First-principles data

formula; symmetry; system; theory; V/N [Å3/atom]; measured
cubic ClKO4; F-43m, No. 216; at 4.5 GPa; r2SCAN; 14.8; ClKO4 (F-43m) at ambient pressure: volume 17.37 Å³/atom (diffraction)
BaSrTi2O6; P4/mmm; -; PBEsol; 12.2; -
monoclinic Ge2O8SiSn; P2/m, No. 10; +0.5% biaxial strain in the (001) plane; rigid-ion Morse (force field); 9.8; -
SiC; Imm2; -; GFN1-xTB (tight binding); 11.5; SiC (R3m): volume 10.33 Å³/atom (diffraction)
Sc3AlN4; Pm-3m; -; PET-OMAD-S (machine-learned potential); 10.6; -
Hf2InC MAX phase; P63/mmc; -; PBEsol; 17.2; -
orthorhombic hafnium monosilicide; Cmmm, No. 65; -; MACE-MPA-0 (machine-learned potential); 17.9; HfSi (Pnma): volume 16.97 Å³/atom (diffraction)
PbSn3O8; Cmmm; -; PBE; 13.1; -
orthorhombic AsCNbW; Pmma, No. 51; -; PET-MAD-S 1.6 (machine-learned potential); 14.2; -
tetragonal HfO4Zr; P4/mmm, No. 123; -; r2SCAN; 10.9; -
tetragonal scandium niobate; P-4m2, No. 115; at 4 GPa; LDA; 9.8; -
ZrHfCN; R3m; -; PET-MAD-S 1.6 (machine-learned potential); 12.4; -
trigonal MoS2Se2Ti; P3m1, No. 156; -; LDA; 18.7; -
rhombohedral AlBiS3; R3c, No. 161; at 1.5 GPa; optB88-vdW; 21.7; -
SiGe5N8; Cc; -1.6% biaxial strain in the (001) plane; r2SCAN; 11.8; -
Hf3TiN4; Pm-3m; -; PBEsol; 11.0; -